Measurements on ZnSe (zinc blende, F-43m) find a highest zone-centre phonon of 205 cm⁻¹ (powder, 300 K, Raman scattering). At the Stillinger-Weber (force field) level, wurtzite ZnSe (space group P63mc, #186) (remark: without LO-TO splitting) shows a highest Γ-point phonon frequency of 338 1/cm.

At the PET-OMat-S (machine-learned potential) level, Pb6SSe3Te2 (space group Pm, #6) (+3% uniaxial strain along [001]) shows a strain energy of 2.036 meV atom⁻¹ and a uniaxial stress (tension positive) of 0.672 GPa.

According to MACE-MPA-0 (machine-learned potential), Ta6Cr7 (space group R-3m, #166) has a frequency of the lowest Γ-point optical mode (negative values denote imaginary frequencies) of 62.24 1/cm.

According to PBEsol, InGa5P3As3 (space group Pm, #6) has a V/N of 22.2 Å^3/atom.

According to PBEsol, Li2CdZnP2 (space group R3m) (+2% biaxial strain in the (0001) plane) (remark: without LO-TO splitting) has a highest Γ-point phonon frequency of 389 1/cm.

According to PBEsol, Pd2InAl3 (space group Fmm2, #42) has a V/N of 16.9 Å^3/atom.

At the r2SCAN level, A15 Ta3Si (space group Pm-3n) (remark: without LO-TO splitting) shows a highest Γ-point phonon frequency of 264 1/cm.

At the optB86b-vdW level, OsRhAl2 (space group Fm-3m, #225) shows a N(E) within ~0.2 eV of EF of 0.309 states/eV per atom, a mean Fermi speed of 8.214 10⁵ m/s, an isotropic shear modulus μ (Hill approximation) of 126.0 GPa, a VRH-averaged elastic modulus E of 318.5 GPa, an elastic constant C11 of 388.4 GPa and an elastic constant C12 of 143.1 GPa.

At the r2SCAN level, Ag2CuSn (space group P3m1, #156) (at 2.5 GPa) shows a V/N of 17.6 Å^3/atom.

At the LDA level, TaNbCN (space group Pmm2, #25) shows a N(E) within ~0.2 eV of EF of 0.551 states/eV per atom and a mean Fermi speed of 3.655 10⁵ m/s.

According to r2SCAN, zincblende SiGe (space group F-43m, #216) has a Poisson's ratio νH in the Hill approximation of 0.203, an empirical-model Hv of 9.623 GPa, a polycrystalline longitudinal elastic wave velocity vl of 6.617 km/s, a vt (polycrystal) of 4.039 km/s and a θD from the mean sound velocity of 478.3 K.

According to PBEsol, rutile TiO2 (space group P42/mnm) (+3% uniaxial strain along [001]) has an avg. transverse strain εT of -1.018 %.

At the HSE06@PBE level, GeCSe4 (space group Cc, #9) (+1.12% shear strain between [100] and [010]) shows a calculated band gap of 2.00 eV.

At the AM05 level, CuAu-ordered Ga2SbAs shows a V/N of 25.7 Å^3/atom.

At the PET-OMAD-S (machine-learned potential) level, Ta2WN3 (space group P-6, #174) (-0.75% uniaxial strain along [0001]) shows a strain energy of 1.129 meV atom⁻¹ and a uniaxial stress (tension positive) of -4.239 GPa.

At the PBEsol level, Zn2Sn2P3As (space group C2, #5) (-1% biaxial strain in the (010) plane) shows a lattice parameter a of 12.60 angstrom, a length of lattice vector b of 5.725 angstrom, a cell length c of 5.624 angstrom, a density of 4.904 g/cm^3, an average nearest-neighbor distance ⟨dNN⟩ of 2.401 angstrom and a shortest center-to-vertex distance in the P coordination polyhedron of 2.347 angstrom.

At the MACE-MPA-0 (machine-learned potential) level, NbSi4C3Ge2 (space group P3m1, #156) (remark: without LO-TO splitting) shows a highest Γ-point phonon frequency of 740 1/cm.

At the vdW-DF level, W3MoSe8 (space group Pmm2, #25) (remark: doubtful) shows a CBM effective mass of 0.76 mₑ.

At the revPBE level, InGaAlN3 (space group Cm, #8) (-1.2% biaxial strain in the (010) plane) shows a calculated direct band gap of 1.473 eV.

At the MACE-MPA-0 (machine-learned potential) level, TiNbGe2Si2 (space group C2, #5) shows an incompressibility of 173 GPa.

According to PBEsol, PtNi3GeSi3 (space group Pm, #6) has a V/N of 12.9 Å^3/atom.

At the SevenNet-l3i5 (machine-learned potential) level, Mg4ScNbO8 (space group I-4, #82) shows a V/N of 13.9 Å^3/atom.

According to PBE+D3(BJ), NiBrI (space group R3m, #160) (-1.5% biaxial strain in the (0001) plane) has a magnetic moment per atom of 0.00 μB per atom.

According to PBE0@PBE, PbSn5C6 (space group P3m1, #156) has a calculated direct band gap of 1.751 eV.